DFT results

At the r²SCANh level, BaAg₂SiO₄ (I222) shows a calculated Eg (direct) of 2.94 eV, a ρ_calc of 6.32 g/cm3 and an energy above the lowest-energy combination of other phases of 57 meV per atom.
According to r²SCANh, Zn2I3Cl3 (C2) has a volume of 34.7 Å^3/atom.
At the r2SCAN meta-GGA level, wurtzite-derived magnesium germanium nitride shows a ρ_calc of 4.42 g/cm3, an energy above the lowest-energy combination of other phases of -255 meV per atom and a cohesive energy of 4.53 eV/atom. When it is measured, the density is 4.41 g/cm³ (X-ray density, X-ray powder diffraction).
At the HSE06 with spin-orbit coupling where it matters, over all directions level, diindium triselenide (In₂Se₃) (Cmc2₁) (carriers: electrons) shows an electron band mass of 0.28 mₑ. Experimentally, In2Se3 (phase not stated) has an electron mass of 0.24 m_e.
According to r2SCAN meta-GGA, LiGe (Cmcm) has a shear modulus μ of 20 GPa and a tensile modulus of 50 GPa.
According to r2SCAN meta-GGA, Mg₂HgSe₃(10-10) (P3m1) has a surface energy per unit area of 0.51 J m⁻².
At the r²SCAN, quasi-harmonic to first order level, chalcopyrite magnesium silicon arsenide (I-42d) shows an αV/3 at 300 K (r2SCAN) of 5.0 ppm/°C, a r²SCAN mean coefficient of linear thermal expansion (CLTE) between 300 and 1000 K of 5.8 ppm/°C, a Grüneisen γ (300 K, r²SCAN) of 0.61, a (∂P/∂T)_V at 300 K (r2SCAN) of 0.95 MPa/K, an axial thermal expansivity along a at T = 300 K from r²SCAN of 8.9 ppm/°C and a linear thermal expansion coefficient along the b axis at 300 K (r2SCAN) of 8.9 ppm/°C.
According to r2SCAN meta-GGA, Mn2Fe2AsSe2 (P4/nmm) has a bulk elastic modulus of 81 GPa.
At the HSE06 hybrid DFT level, RaIn₄Se₇ (Pc) shows a calculated Eg (direct) of 1.92 eV.
At the r²SCAN, Reuss's bound at 300 K level, rock-salt sodium fluoride shows a BR (300 K, r2SCAN) of 47.5 GPa. Measurements on it find a bulk modulus of 46.4 GPa (villiaumite, static compression).
According to r²SCAN+U, Cu₂FeAlO₄ (P2/c) has a ρ_calc of 5.32 g/cm3 and an energy above the lowest-energy combination of other phases of 11 meV per atom.
According to r2SCAN meta-GGA, Mn₂TiO₆ (P1) has a bulk elastic modulus of 180 GPa.
At the r²SCAN+rVV10 level, the (010) surface of CsRbCd2MnTe4 (Ima2) shows a surface energy per unit area of 0.32 J m⁻².
At the HSE06 hybrid DFT level, Ba₃LaInP₄ (P-43n) shows a volume of 31.2 Å^3/atom.
According to AMSET (r²SCAN's bands fitted to HSE06's, with spin-orbit coupling), wurtzite BeTe (P63mc) (temperature: 300, bands: hse06, carriers: holes, doping: 19) has a μh (AMSET, 300 K) of 596 cm2/V·s, a hole drift mobility along the second-best axis at T = 300 K from AMSET of 758 cm2/V·s, a Fröhlich scattering fraction for holes in the impurity-free crystal at 300 K of 76 %, a 1/τ_POP (holes, pure crystal, 300 K) of 5.9 per ps, a hole mobility at p = 10¹⁹ cm⁻³ and 300 K (AMSET) of 128 cm2/V·s and an AMSET electrical conductivity at 300 K for a hole concentration of 10¹⁹ cm⁻³ of 206 S/cm. In experiments on BeTe (zincblende, F-43m), the hole mobility is 20 cm²/(V s) (298 K).
According to DFT-LDA, Ba₃P(011) (C2/m) (remark: perhaps lowered by a distortion) has a surface energy per unit area of 0.36 J m⁻².
At the HSE06 hybrid DFT level, wurtzite GaP (P63mc) shows a net magnetization of 0.00 μB per atom.
According to r2SCAN meta-GGA, α-PbO2-type germanium oxide has a calculated Eg (direct) of 2.81 eV. Experimentally, GeO2 (rutile, P42/mnm) has a band gap of 4.6 eV (single crystal, spectroscopic ellipsometry).
According to DD-RSH-CAM, carborundum (SiC) (Pnnm) has a calculated DD-RSH-CAM Eg(min. direct) − Eg(fundamental) of 0.46 eV.
At the r2SCAN meta-GGA level, HfCu₃ (Fm-3m) shows a net magnetization of 0.00 μB per atom.
At the r²SCAN+rVV10 level, Sr₉Y₂O₁₂ (Cmmm) shows a bulk elastic modulus of 95 GPa.
According to r2SCAN meta-GGA, CaScHg₂ (Fm-3m) has a r.m.s. velocity on the Fermi surface of 6.75 10⁵ m/s, an a-axis plasma frequency of 5.33 eV, a ħω_p,b of 5.33 eV and a plasma frequency along the c axis of 5.33 eV.
According to r2SCAN meta-GGA, LiNbGa₂ (P4/mmm) (spin-orbit: if heavy) has a r2SCAN electron-phonon resistivity at 300 K in the lowest-resistivity direction, including any SOC correction of 8.67 uOhm cm, a r2SCAN electrical resistivity anisotropy ratio (max/min, including any SOC correction) of 1.34, a phonon-limited resistivity at 77 K from the Ziman formula (r2SCAN, including any spin-orbit correction) of 1.23 uOhm cm, a d ln ρe-ph/dT at T = 300 K (r2SCAN, SOC-corrected where applicable) of 0.385 % per K, a r2SCAN Drude scattering time τ of electrons at 300 K, including any SOC correction of 23.0 fs and an ωp (r2SCAN + SOC correction, if any) of 4.51 eV.
At the the Boltzmann equation for a metal (r²SCAN, scaled by Ziman's formula, with PBEsol's spin-orbit correction) level, HfTaAl₆ (P4/mmm) (spin-orbit: if heavy) shows a phonon-limited resistivity at 77 K from the Ziman formula (r2SCAN, including any spin-orbit correction) of 1.77 uOhm cm.